CuRuZr4 (space group Cmmm, No. 65), under biaxial strain of -1% in the (100) plane by HSE06 hybrid DFT → mean atomic volume 18.9 Å³/atom
SnBi2ZnO6 (space group R3, No. 146) by r2SCAN meta-GGA → mean atomic volume 13.5 Å³/atom
Al3PSb2 (space group P3m1, No. 156), ε_[0001] = -0.8%, uniaxial by r2SCAN meta-GGA → mean atomic volume 26.2 Å³/atom
NbTa2C3 (space group Immm, No. 71) by SG4 → mean atomic volume 11.0 Å³/atom
nine-layer rhombohedral barium ruthenium trioxide, ε_[0001] = -0.8%, uniaxial by SOGGA11 → mean atomic volume 14.3 Å³/atom; vs measured: unstrained BaRuO3 (R-3m): volume 13.78 Å³/atom (diffraction)
BiAl2SbTe4 (space group P2/m, No. 10) by r2SCAN meta-GGA → mean atomic volume 28.2 Å³/atom
ordered Ga0.5Al0.5BN2 (space group R3m, No. 160), at 20 GPa by optB86b-vdW → mean atomic volume 7.9 Å³/atom
Ca2Os2SiGeC (space group Cm) by r2SCAN meta-GGA → mean atomic volume 17.8 Å³/atom
Sn2GeC5 (space group P3m1, No. 156) by DFT (PBEsol) → mean atomic volume 12.5 Å³/atom
NiZr2Ge (space group P2_1/m, No. 11) by r2SCAN meta-GGA → mean atomic volume 17.9 Å³/atom
Li2O (dilithium oxide) (space group P4_2/mnm, No. 136) by PET-OMat-S (machine-learned potential) → mean atomic volume 9.6 Å³/atom; vs measured: Li2O (Fm-3m): volume 8.18 Å³/atom (diffraction)
SnHfScN (space group P-3m1, No. 164) by rev-vdW-DF2 → mean atomic volume 16.7 Å³/atom
AlSc2Y2N5 (space group Immm, No. 71) by r2SCAN meta-GGA → mean atomic volume 12.3 Å³/atom
ordered Hf2.5Ti0.5Fe2Ni (space group I4/mmm, No. 139) by r2SCAN meta-GGA → mean atomic volume 15.0 Å³/atom
CrNb2CN2 (space group Pm, No. 6) by optPBE-vdW → mean atomic volume 10.3 Å³/atom
ScBaSiF (space group P4/nmm, No. 129), under biaxial strain of +0.75% in the (100) plane by r2SCAN meta-GGA → mean atomic volume 25.5 Å³/atom
GaAl2YN4 (space group Pmm2, No. 25) by HSE06 hybrid DFT → mean atomic volume 12.3 Å³/atom
InHf4B2P (space group P-6m2, No. 187) by optB88-vdW → mean atomic volume 17.7 Å³/atom
CaMgSi (calcium magnesium silicide) (space group P6_3mc, No. 186) by PET-OMAD-S (machine-learned potential) → mean atomic volume 22.2 Å³/atom; vs measured: CaMgSi (Pnma): volume 22.93 Å³/atom (296 K, diffraction)
InZr5 (space group Cmmm, No. 65) by r2SCAN meta-GGA → mean atomic volume 22.8 Å³/atom
AgAl7 (space group Pmmm) by GAM → mean atomic volume 15.8 Å³/atom
CaPdZn (space group Imma) by r²SCAN+rVV10+SOC → mean atomic volume 18.6 Å³/atom
Sr2PtAuZn2Si4 (space group C222) by DFT (PBEsol) → mean atomic volume 18.3 Å³/atom
Cu3AgCl4 (space group I-42m) by r²SCAN+D4 → mean atomic volume 20.6 Å³/atom
PbAg2SrCl6 (space group R-3, No. 148) by DFT (PBEsol) → mean atomic volume 28.2 Å³/atom
C15 HfV2 (space group Fd-3m) by rMS-RPBEl → mean atomic volume 16.1 Å³/atom; vs measured: volume 16.87 Å³/atom (diffraction)
Ti4Al2O11 (space group P-1, No. 2) by rVV10 → mean atomic volume 13.9 Å³/atom
CaMg2Sb2 (space group P-3m1), at 6 GPa by DFT (PBEsol) → mean atomic volume 24.9 Å³/atom; vs measured: CaMg2Sb2 (P-3m1) at ambient pressure: volume 28.51 Å³/atom (diffraction)
Al2Se5 (space group I4/m, No. 87), ε_[100] = -1%, uniaxial by PET-MAD-S 1.6 (machine-learned potential) → mean atomic volume 25.0 Å³/atom
ZnNiBaF6 (space group P312, No. 149) by WC → mean atomic volume 15.2 Å³/atom
ordered Hf0.5Zr0.5Se1.5Te0.5 (space group P3m1, No. 156) by r²SCAN+D3(BJ) → mean atomic volume 26.7 Å³/atom
AuIn2ScO6 (space group P-1, No. 2) by HSE06 hybrid DFT → mean atomic volume 12.0 Å³/atom